crystal	space group	case	functional	remark	result	expt.
Zn2HfO4	C2/m	-	GGA-PBEsol	-	transverse sound velocity vt of the polycrystalline aggregate 2.541 km s⁻¹; Debye temperature from elastic constants 363.4 K	-
BaRh2P2	I4/mmm, tetragonal	-	LDA	-	softest optical mode frequency at q = 0 (negative if unstable) 85.29 cm^-1	-
wurtzite MgSe	P6_3mc, hexagonal	+1.2% (10-10) biaxial strain	r²SCAN	-	volume 26.5 Å3/atom	-
Ga5N2P2As	R3m	-	AM05	doubtful: it includes the strain energy of another functional's geometry	heat of formation -0.17 eV atom⁻¹	-
Hf4Al2CN	P-3m1, trigonal	-	LDA	-	calculated band gap 0.00 eV	-
PbCd3S2Te2	P3m1, trigonal	-	HSE	-	calculated band gap 1.13 eV	-
PbSbO2I	Cmcm, orthorhombic	-	GGA-PBEsol	-	calculated band gap 1.60 eV	PbSbO2I (alloy, I4/mmm): band gap = 2.48 eV (UV/Vis diffuse reflectance)
VInSbF6	P3, trigonal	-	r²SCAN	-	CBM effective mass 0.78 mₑ	-
Mg6IrAg2	P-3m1, trigonal	-	BEEF-vdW	-	N(E) within ~0.2 eV of EF 0.390 states/eV per atom	-
TmBi2O4Br	P4/mmm, tetragonal	-1.5% (001) biaxial strain	MACE-MPA-0 (machine-learned potential)	-	strain energy 5.571 meV/atom; mean biaxial stress (tension positive) -3.453 GPa	-
Ca2TaNO3	Cmcm, orthorhombic	same cell size and shape as Sr2TaNO3	GGA-PBEsol	-	softest optical mode frequency at q = 0 (negative if unstable) -164.8 cm^-1	-
YbNi4Au	F-43m, cubic	-	r²SCAN	4f moments left out	N(E) within ~0.2 eV of EF 0.931 states/eV per atom; degree of spin polarisation around EF -64.51 %; largest local magnetic moment (spin contribution) 0.546 μB	-
Mg2PbSnTe4	P2/m	-	PET-MAD-S 1.6 (machine-learned potential)	-	isotropic shear modulus μ (Hill approximation) 23.31 GPa; isotropic Young's modulus in the Voigt–Reuss–Hill (VRH) scheme 59.06 GPa; Poisson's ratio from the Hill-averaged bulk and shear moduli 0.267; longitudinal acoustic velocity (polycrystalline average) 3.464 km s⁻¹; transverse sound velocity vt of the polycrystalline aggregate 1.954 km s⁻¹; Debye temperature from elastic constants 208.1 K	-
Rh5Ni	P4/mmm, tetragonal	-	HSE	-	N(E) within ~0.2 eV of EF 0.842 states/eV per atom	-
BeCuGe2As4	I-42m, tetragonal	-	PBEsol+D3(BJ)	doubtful: it includes the strain energy of another functional's geometry	heat of formation 0.02 eV atom⁻¹	-
Mg2ScWO6	R3	-	PET-OMAD-S (machine-learned potential)	-	volume 10.8 Å3/atom	-
Mg2In2Se5	P-3m1, trigonal	-	rev-vdW-DF2	-	B0 35 GPa	-
HfTiZr6Pd4	I4mm	-	optB86b-vdW	-	N(E) within ~0.4 eV of EF 0.765 states/eV per atom	-
Co2Pt2IrAl	P4mm, tetragonal	same cell size and shape as Co2Pt2NiAl	MACE-MPA-0 (machine-learned potential)	without LO-TO splitting	highest optical phonon frequency at Γ 323 cm^-1	-
Zn2CoSn	P6_3/mmc, hexagonal	-	r²SCAN	-	elastic stiffness coefficient c33 191.0 GPa; elastic stiffness coefficient c44 39.45 GPa; Poisson's ratio from the Hill-averaged bulk and shear moduli 0.341; longitudinal acoustic velocity (polycrystalline average) 4.475 km s⁻¹; transverse sound velocity vt of the polycrystalline aggregate 2.197 km s⁻¹; Debye temperature from elastic constants 294.3 K	-
SrCaMn4Ge4	Cmmm, orthorhombic	-	r²SCAN	-	softest optical mode frequency at q = 0 (negative if unstable) 74.60 cm^-1	-
PbHfSe3	P-1	-	HSE	-	heat of formation -1.04 eV atom⁻¹	-
ordered AlP0.2Sb0.8	Imm2, orthorhombic	-	GGA-PBEsol	-	reciprocal of the direction-averaged inverse hole effective mass 0.297 mₑ; isotropic shear modulus μ (Hill approximation) 31.44 GPa; isotropic Young's modulus in the Voigt–Reuss–Hill (VRH) scheme 79.96 GPa; Poisson's ratio from the Hill-averaged bulk and shear moduli 0.272; Vickers hardness predicted by an empirical model 4.747 GPa	-
Sr2PdAl	R3m	-	HSE	doubtful: it includes the strain energy of another functional's geometry	heat of formation -0.53 eV atom⁻¹	-